{"compound": "MnP-type WP", "space_group": "Pnma", "method": "r²SCAN", "unit-cell parameter a [Å]": 5.738, "lattice constant b [Å]": 3.270, "cell length c [Å]": 6.206, "crystal density [g/cm³]": 12.26, "mean NN distance [Å]": 2.461, "shortest W–neighbor distance in the first coordination shell [Å]": 2.461, "lab value": "a = 5.722, b = 3.243, c = 6.211 Å (MnP-type orthorhombic, 300 K, Pnma setting, powder X-ray diffraction, on the paper's own axes), density = 12.06 g/cm³ (MnP type, direct density measurement)"}
{"compound": "Mn2SrN3", "space_group": "#63", "method": "PET-OMat-S (machine-learned potential)", "remark": "without LO-TO splitting", "maximum zone-center phonon frequency (no LO-TO splitting) [cm^-1]": 758}
{"compound": "AlAg2", "space_group": "#139", "method": "WC", "mean density of states in a window of roughly ±0.2 eV centred on EF [states/eV per atom]": 0.225, "mean carrier speed at the Fermi energy [10⁵ m/s]": 11.82}
{"compound": "ReLi2Br6", "space_group": "#162", "method": "rVV10", "remark": "not the ground state", "net spin moment [μB per atom]": 0.3}
{"compound": "Ga2NiRh3", "space_group": "#164", "system": "[1-100] axis strained uniaxially by -3%", "method": "PBEsol", "volume [Å^3/atom]": 13}
{"compound": "SnMnAgSe4", "space_group": "#74", "method": "PBEsol", "unit-cell parameter a [Å]": 7.502, "lattice constant b [Å]": 7.799, "cell length c [Å]": 10.95, "crystal density [g/cm³]": 6.197, "mean NN distance [Å]": 2.515}
{"compound": "V3Ir2", "space_group": "P4/mmm", "method": "r²SCAN", "remark": "doubtful: it includes the strain energy of another functional's geometry", "enthalpy of formation [eV/atom]": -0.5}
{"compound": "LiH4PCO3", "space_group": "#14", "system": "[010] axis strained uniaxially by -1.2%", "method": "HSE06+D3(BJ)", "volume [Å^3/atom]": 10, "lab value": "unstrained LiH4PCO3 (P21/c): volume = 9.95 Å³/atom (85 K, diffraction)"}
{"compound": "NiFe7", "space_group": "#47", "system": "biaxially strained by -1.5% in the (001) plane", "method": "r²SCAN", "unit-cell parameter a [Å]": 2.808, "lattice constant b [Å]": 3.985, "cell length c [Å]": 8.166, "crystal density [g/cm³]": 8.170, "mean NN distance [Å]": 2.437, "shortest Ni–neighbor distance in the first coordination shell [Å]": 2.437}
{"compound": "C6F4I2", "space_group": "#14", "method": "PET-MAD-S 1.6+D3(BJ) (machine-learned potential)", "enthalpy of formation [eV/atom]": -0.6}
{"compound": "ZnLiSrAs2", "space_group": "#119", "method": "PET-MAD-S 1.6 (machine-learned potential)", "Voigt–Reuss–Hill shear modulus [GPa]": 28.91, "polycrystalline Young's modulus (Hill) [GPa]": 73.15, "elastic stiffness constant C11 [GPa]": 117.8, "elastic stiffness constant C12 [GPa]": 12.11, "elastic stiffness constant C13 [GPa]": 33.30, "elastic stiffness constant C33 [GPa]": 76.88}
{"compound": "HfSr3GeO7", "space_group": "#107", "method": "PBEsol", "volume [Å^3/atom]": 13}
{"compound": "CoAuCu3In", "space_group": "P3m1", "method": "r²SCAN", "crystal density [g/cm³]": 10.98, "mean NN distance [Å]": 2.583, "unit-cell parameter a [Å]": 4.294, "cell length c [Å]": 5.314, "mean bond length between the Co site and its 14 nearest neighbours [Å]": 2.803}
{"compound": "HfCdSi2O7", "space_group": "#5", "method": "v2-sregTM", "photon energy at which the absorption coefficient reaches 10 μm⁻¹ [eV]": 5.286, "reflectivity at 589 nm [%]": 9.315, "refractive index at 589 nm": 1.879, "optical constant k at λ = 589 nm": 0.000, "refractive index at 193 nm": 2.307, "optical constant k at λ = 193 nm": 0.714}
{"compound": "oxygen (O)", "space_group": "#136", "method": "ωB97X", "largest atomic spin magnetic moment [Bohr magnetons]": 0.838}
{"compound": "Pt2Mg4YSr", "space_group": "#38", "system": "[100] axis strained uniaxially by -2%", "method": "HSE06", "calculated VBM–CBM gap [eV]": 0.0}
{"compound": "NbTi2O6", "space_group": "P-31m", "method": "PBEsol+SOC", "mean density of states in a window of roughly ±0.2 eV centred on EF [states/eV per atom]": 0.676, "largest atomic spin magnetic moment [Bohr magnetons]": 0.150, "largest single-atom μ_orb (magnitude) [Bohr magnetons]": 0.016}
{"compound": "HgSn5Se6", "space_group": "#12", "method": "r²SCAN", "enthalpy of formation [eV/atom]": -0.4}
{"compound": "InWCa2O6", "space_group": "#225", "system": "in the unit cell of Ba2WInO6", "method": "LDA (VWN)", "remark": "doubtful: the average over energy may be far from the value at the Fermi level itself, and can even change the other way", "mean density of states in a window of roughly ±0.2 eV centred on EF [states/eV per atom]": 0.730}
{"compound": "HgNa2Br4", "space_group": "#65", "method": "r²SCAN", "volume [Å^3/atom]": 29}
{"compound": "Fe2BiScO6", "space_group": "#146", "system": "ferromagnetic (0001) planes stacked antiferromagnetically", "method": "HISS", "calculated VBM–CBM gap [eV]": 3.7}
{"compound": "Ni2WZrHf2Si6", "space_group": "#8", "method": "PBEsol", "enthalpy of formation [eV/atom]": -0.5}
{"compound": "C6H4ClNO2", "space_group": "#1", "system": "pressurized to 4 GPa", "method": "PET-OMat-S+D3(BJ) (machine-learned potential)", "remark": "without LO-TO splitting", "maximum zone-center phonon frequency (no LO-TO splitting) [cm^-1]": 3192}
{"compound": "tungsten oxytetrafluoride (WOF4)", "space_group": "#15", "system": "in the unit cell of ReOF4", "method": "r2SCAN+rVV10", "B0 [GPa]": 23}
{"compound": "Co2HfGe2", "space_group": "I4/mmm", "method": "PBEsol+DMFT", "largest paramagnetic-state d-shell local moment at long times [Bohr magnetons]": 0.192, "highest instantaneous on-site magnetic moment of the d electrons [Bohr magnetons]": 1.383, "quasiparticle mass enhancement": 1.322}
{"compound": "NaCl-type mercury selenide", "method": "RPA@r2SCAN", "total-energy difference E − E_P63/mmc [meV atom⁻¹]": 8.24}
{"compound": "Cs4TaV3N8", "space_group": "P-4m2", "method": "PBEsol", "enthalpy of formation [eV/atom]": -0.9}
{"compound": "Ti2V4MoWGe4", "space_group": "Cm", "method": "HISS+SOC", "calculated VBM–CBM gap [eV]": 0.0}
{"compound": "NbCd3", "space_group": "Pm-3m", "method": "PBEsol", "enthalpy of formation [eV/atom]": 0.1}
{"compound": "Fe8Cd", "space_group": "I4/mmm", "method": "PET-OMat-S (machine-learned potential)", "B0 [GPa]": 126}
{"compound": "C2H6N10O2", "space_group": "P-1", "system": "+1% biaxial strain in the (001) plane", "method": "TASK", "calculated VBM–CBM gap [eV]": 4.1}
{"compound": "C12Cl8N4S2", "space_group": "#12", "system": "pressurized to 3 GPa", "method": "HSE06+D3", "largest N–ligand distance in the first coordination shell [Å]": 1.443, "(V − V0)/V0 [%]": -16.33}